{"compound": "AuIn2", "space_group": "P-3m1", "method": "PET-OMAD-S (machine-learned potential)", "lowest optical phonon at the zone centre (negative if imaginary) [cm⁻¹]": 68.84}
{"compound": "Li2NiW2O8", "space_group": "P-1", "system": "-1.5% biaxial strain in the (010) plane", "method": "SCAN", "net magnetic moment [μB/atom]": 0.15}
{"compound": "CuPbO2", "system": "nanosheet", "method": "DFT (LDA)", "remark": "doubtful", "work function [eV]": 4.38}
{"compound": "ZrTiNb2Si4", "space_group": "Pmm2", "method": "PET-OMat-S (machine-learned potential)", "volume [Å³/atom]": 16.3}
{"compound": "Cd5Se4Te", "space_group": "I-4m2", "method": "DFT-PBEsol", "density [g/cm³]": 5.685, "mean distance to the nearest neighbour [Å]": 2.659, "lattice constant a [Å]": 4.373, "lattice constant c [Å]": 30.71, "mean distance from the Cd site to its 4 nearest neighbours [Å]": 2.673}
{"compound": "KMgSb", "space_group": "P4/nmm", "method": "DFT (LDA)", "volume [Å³/atom]": 29.6, "experiment": "volume 31.65 Å³/atom (diffraction)"}
{"compound": "CsTlIF2", "space_group": "Imm2", "method": "HSE06@PBE", "calculated band gap [eV]": 2.76}
{"compound": "NiAl5", "space_group": "P4/mmm", "method": "MACE-MPA-0 (machine-learned potential)", "shear modulus (Hill average) [GPa]": 33.62, "Young's modulus (Hill average) [GPa]": 90.74, "elastic constant C11 [GPa]": 146.0, "elastic constant C12 [GPa]": 86.82, "elastic constant C13 [GPa]": 77.13, "elastic constant C33 [GPa]": 132.9}
{"compound": "silicon dicarbide", "space_group": "P-3m1", "system": "-0.5% equibiaxial strain in (0001)", "method": "PBEsol0", "calculated smallest direct gap [eV]": 3.606}
{"compound": "tetragonal barium peroxide", "space_group": "I4/mmm", "system": "shear strain of +1.8% between the [001] and [100] directions", "method": "DFT-PBE", "static dielectric constant": 18.6, "experiment": "unstrained BaO2 (C11, I4/mmm): static permittivity 10.7 (at 2 MHz)"}
{"compound": "PbZnSSe", "space_group": "R3m", "method": "DFT-PBE", "static dielectric constant": 16.0}
{"compound": "sodium orthostannate", "space_group": "P-1", "system": "uniaxial strain ∥ [001]: -1%", "method": "DFT-PBE", "mean electron effective mass [m_e]": 0.38}